Simulation summary

compound, space group, case, method, result, measured
CsGaAsH, P3m1, -, r2SCAN, minimum optical phonon frequency ω_min at the Γ point (imaginary modes negative) 65.87 cm^-1, -
zincblende MgTe, -, -1% [001] uniaxial strain, r2SCAN, minimum optical phonon frequency ω_min at the Γ point (imaginary modes negative) 237.5 cm^-1; direction-averaged optical dielectric constant 4.958; polarization-averaged long-wavelength refractive index 2.227; n_e − n_o -0.005, -
PdAu2Zn2, R-3m, -0.5% biaxial strain in the (0001) plane, PBEsol, minimum optical phonon frequency ω_min at the Γ point (imaginary modes negative) 98.36 cm^-1, -
tetragonal Hg1 Pt1 Ti1, #129, -, PBEsol, minimum optical phonon frequency ω_min at the Γ point (imaginary modes negative) 48.87 cm^-1, -
monoclinic ordered Cd0.4Zn0.6O, #8, +2.4% [100] uniaxial strain, PBEsol, minimum optical phonon frequency ω_min at the Γ point (imaginary modes negative) 57.62 cm^-1, -
trigonal Sc2CH2, #164, +1% biaxial (0001) strain at constant perpendicular cell length, r2SCAN, minimum optical phonon frequency ω_min at the Γ point (imaginary modes negative) 209.1 cm^-1, -
orthorhombic La1 Mn2 P4 Rh2 Y1, #21, -, MACE-MPA-0 (machine-learned potential), minimum optical phonon frequency ω_min at the Γ point (imaginary modes negative) 69.45 cm^-1, -
trigonal Al1 B2 P3, #156, under 12 GPa pressure, SOGGA, minimum optical phonon frequency ω_min at the Γ point (imaginary modes negative) 76.75 cm^-1, -
tetragonal Be1 S1, #136, -, PBEsol, minimum optical phonon frequency ω_min at the Γ point (imaginary modes negative) 65.84 cm^-1; lattice thermal conductivity (κ_xx + κ_yy + κ_zz)/3 at 300 K 71.67 W/mK; in-plane (⊥ c) lattice thermal conductivity at 300 K 56.76 W/mK; κ_ph ∥ c at 300 K 101.5 W/mK; orientation-averaged phonon thermal conductivity at 300 K for isotopically pure material 75.34 W/mK, -
monoclinic S1 Te5 Zn6, #8, +1% (001) biaxial strain, HSE06+D3(BJ), minimum optical phonon frequency ω_min at the Γ point (imaginary modes negative) 41.22 cm^-1, -
γ-Si3N4, Fd-3m, "+3% biaxial strain in the (111) plane, other dimensions held", non-SCC DFTB (tight binding), minimum optical phonon frequency ω_min at the Γ point (imaginary modes negative) -410.0 cm^-1, -
tetragonal Al1 As2 Ga2 N1, #119, under 5 GPa pressure, PET-OMat-S (machine-learned potential), minimum optical phonon frequency ω_min at the Γ point (imaginary modes negative) 67.78 cm^-1, -
cubic Cr1 Fe1 Ta2, #225, +3% biaxial (001) strain at constant perpendicular cell length, PET-OMat-S (machine-learned potential), minimum optical phonon frequency ω_min at the Γ point (imaginary modes negative) 139.0 cm^-1, -
monoclinic Ag1 P2, #14, -1% (100) biaxial strain, r2SCAN, minimum optical phonon frequency ω_min at the Γ point (imaginary modes negative) 53.07 cm^-1; lattice thermal conductivity (κ_xx + κ_yy + κ_zz)/3 at 300 K 1.293 W/mK; orientation-averaged phonon thermal conductivity at 300 K for isotopically pure material 1.294 W/mK, "unstrained Ag1 P2 (P21/c): thermal conductivity 1.2 W/(m K) (polycrystal, 295 K, less the electrons' part, lattice part of the measured thermal conductivity)"
orthorhombic ordered In0.25Al0.75P0.5Sb0.25As0.25, #38, under 6 GPa pressure, PBEsol, minimum optical phonon frequency ω_min at the Γ point (imaginary modes negative) -33.66 cm^-1, -
monoclinic Br4 C2 S2, #14, -, rVV10, minimum optical phonon frequency ω_min at the Γ point (imaginary modes negative) 22.37 cm^-1, -
trigonal Hf1 Pt1 S1 Se3, #156, under 1.5 GPa pressure, r2SCAN+D3(BJ), minimum optical phonon frequency ω_min at the Γ point (imaginary modes negative) 28.87 cm^-1, -
rhombohedral Al1 B1 Ga2 P4, #160, -2.25% (11-20) biaxial strain, r2SCAN, minimum optical phonon frequency ω_min at the Γ point (imaginary modes negative) 71.02 cm^-1, -
trigonal C4 Cr1 Si2 W1, #156, -, SevenNet-0 (machine-learned potential), minimum optical phonon frequency ω_min at the Γ point (imaginary modes negative) 49.22 cm^-1, -
tetragonal ordered ZnS0.75Se0.25, #115, -, PBEsol, minimum optical phonon frequency ω_min at the Γ point (imaginary modes negative) 65.49 cm^-1, -
monoclinic Be1 Hg4 Se4 Te2 Zn1, #8, under 4 GPa pressure, r2SCAN, minimum optical phonon frequency ω_min at the Γ point (imaginary modes negative) 14.12 cm^-1, -
orthorhombic Al1 Ru2 Sc2, #71, -, r2SCAN, minimum optical phonon frequency ω_min at the Γ point (imaginary modes negative) 115.1 cm^-1, -
monoclinic ordered Sr0.5Ca0.5N2, #5, +2% [010] uniaxial strain, HSE03, minimum optical phonon frequency ω_min at the Γ point (imaginary modes negative) 130.7 cm^-1, -
rhombohedral F6 Fe1 Sc1, #148, in the unit cell of FeAuF6, HSE06, minimum optical phonon frequency ω_min at the Γ point (imaginary modes negative) 69.02 cm^-1, -